DFT results

formula, space group, case, theory, remark, result, measured
YTlOSe, No. 25, -, DFT (PBE), -, maximum first-shell bond length around thallium 3.019 angstrom, -
BaHfZn2, No. 123, under uniaxial strain of +1% in the [110] direction, DFT (PBEsol), -, cell volume per atom 22.7 Å^3/atom, -
GeSiO4, P63mc, -, HSE06@PBE, -, calculated direct band gap 6.206 eV, -
TaW, No. 166, -, MS2, -, ΔH_f 0.35 eV per atom, -
high quartz (silicon(IV) oxide), -, "biaxially strained by +2% in the (10-10) plane, cell otherwise fixed", rVV10, -, calculated E_gap 5.09 eV, "unstrained SiO2 (amorphous, fused silica): band gap 8.9 eV"
PIN, No. 25, -, rev-vdW-DF2, -, electron effective mass m* 0.45 m_0, -
ZrNbSi2, Pmmm, -, DFT (PBEsol), -, ΔH_f -0.50 eV per atom, -
Ta4Co6RhCu, No. 8, P = 3 GPa, DFT (PBEsol), -, length of lattice vector a 8.338 angstrom; unit-cell edge length b 4.744 angstrom; unit-cell edge length c 7.636 angstrom; density 13.68 g/cm³; average nearest-neighbour interatomic distance 2.460 angstrom; distance from tantalum to the closest atom in its first coordination shell 2.659 angstrom, -
AgSn2Sb2, No. 164, P = 2 GPa, DFT (PBE), -, density of states within about 0.2 eV of the Fermi energy 0.520 states/eV per atom, -
TaNbAsP, No. 44, "+3% [100] uniaxial strain, lateral dimensions fixed", DFT (PBEsol), "doubtful: the k-mesh, or the interpolation on it, may be too coarse", density of states within about 0.2 eV of the Fermi energy 0.166 states/eV per atom; mean Fermi velocity ⟨v_F⟩ 3.094 10⁵ m/s, -
CoPtPd, No. 156, -, EAM (force field), -, bulk modulus 239 GPa, -
ScCu2InO4, No. 12, under biaxial strain of -1.5% in the (001) plane, DFT (PBEsol), -, cell volume per atom 13.0 Å^3/atom, -
chalcopyrite zinc germanium diphosphide, -, -, PBE+D3(BJ), -, calculated direct band gap 1.399 eV, "smallest direct gap 2.34 eV (300 K, reflectance spectra)"
SnSi7C8, Pm, +4.5% shear strain between [010] and [001], GFN1-xTB (tight binding), -, calculated direct band gap 2.123 eV, -
tetragonal tungsten silicide, No. 139, -, LDA+SOC, -, density of states within about 0.2 eV of the Fermi energy 0.088 states/eV per atom, -
orthorhombic diantimony triselenide, No. 62, under biaxial strain of +2% in the (100) plane, r2SCAN+D3(BJ), -, maximum first-shell bond length around selenium 2.821 angstrom; perpendicular strain ε_⊥ along the (100) normal -1.779 %, -
orthorhombic TiNiSi, No. 62, -, DFT (PBE), -, density of states within about 0.4 eV of the Fermi energy 0.529 states/eV per atom, -
Mg2Cd4S3Se3, No. 156, -, DFT (PBEsol), -, calculated direct band gap 0.983 eV, -
La2PtSi6, No. 38, "biaxially strained by -2.4% in the (001) plane, cell otherwise fixed", DFT (PBEsol), -, average nearest-neighbour interatomic distance 2.498 angstrom; distance from lanthanum to the closest atom in its first coordination shell 3.011 angstrom; maximum first-shell bond length around lanthanum 3.360 angstrom, -
ordered AlP0.5As0.5, No. 46, -, PET-MAD-S 1.6 (machine-learned potential), -, bulk modulus 73 GPa, -
Ta3Al5, No. 47, -, r2SCAN meta-GGA, -, ΔH_f -0.27 eV per atom, -
ZnTiPt2, No. 225, -, DFT (PBEsol), -, density of states within about 0.2 eV of the Fermi energy 0.680 states/eV per atom; mean Fermi velocity ⟨v_F⟩ 4.538 10⁵ m/s, -
SrCaTi2O6, No. 63, -, rigid-ion Morse (force field), -, cell volume per atom 11.7 Å^3/atom, -
Co3Ni2Si10, No. 12, under uniaxial strain of -3% in the [100] direction, DFT (PBEsol), -, "density of states within about 0.4 eV of the Fermi energy 0.218 states/eV per atom; strain energy per atom 9.591 meV/atom; uniaxial stress (+ tensile, − compressive) -8.271 GPa", -
SnGeSi2O8, No. 10, -, DFT (PBE), -, polycrystalline transverse sound velocity 5.026 km s⁻¹; elastic-constant Debye temperature T_D 783.6 K, -
PbCd2S3, No. 65, -, PET-OMat-S (machine-learned potential), -, lowest zone-centre optic mode frequency (negative when imaginary) -121.6 cm^-1, -
1T-hafnium(IV) telluride, -, -, DFT-LDA, -, lowest zone-centre optic mode frequency (negative when imaginary) 105.8 cm^-1, -
ordered Ge0.75Si0.25, No. 160, under biaxial strain of -2% in the (10-10) plane, DFT (PBE), -, unit-cell edge length c 19.32 angstrom; density 4.578 g/cm³; average nearest-neighbour interatomic distance 2.416 angstrom; distance from germanium to the closest atom in its first coordination shell 2.397 angstrom; maximum first-shell bond length around germanium 2.465 angstrom; perpendicular strain ε_⊥ along the (10-10) normal 0.959 %, -
HfMo2N3, No. 12, "+1.6% [010] uniaxial strain, lateral dimensions fixed", PET-OMat-S (machine-learned potential), -, "strain energy per atom 3.585 meV/atom; uniaxial stress (+ tensile, − compressive) 6.665 GPa", -
Ba2BiVO6, No. 6, -, DFT (PBEsol), -, cell volume per atom 18.2 Å^3/atom, -
beta-chromium orthophosphate, No. 63, under biaxial strain of -1.5% in the (001) plane, rSCAN, not the ground state, max. atomic spin moment m_s 2.858 μ_B, "CrPO4 (Cmcm): ordered moment 2.55 μB (for Cr, give or take 0.1, at 5 K, by neutron diffraction, on a powder)"
BaCaPd4Sb4, I4/mmm, -, r2SCAN meta-GGA, -, ΔH_f -0.70 eV per atom, -